First-principles data

According to DFT-HSE06, triclinic Zn2Hf2SO5 [P1, triclinic] has a volume of 12.9 Å³ per atom.
At the DFT-PBEsol level, orthorhombic strontium trisulfide [Aea2, orthorhombic] shows a volume of 23.9 Å³ per atom.
As measured, IrSn (P63/mmc) at ambient pressure has a volume of 19.05 Å³/atom (diffraction). At the DFT-r2SCAN level, NiAs-type IrSn (P = 6 GPa) shows a volume of 18.8 Å³ per atom.
At the PET-OMat-S (machine-learned potential) level, InMnGaF6 [P312] (-3% biaxial strain in the (0001) plane) shows a lowest optical phonon at the zone centre (negative if imaginary) of 54.10 cm⁻¹.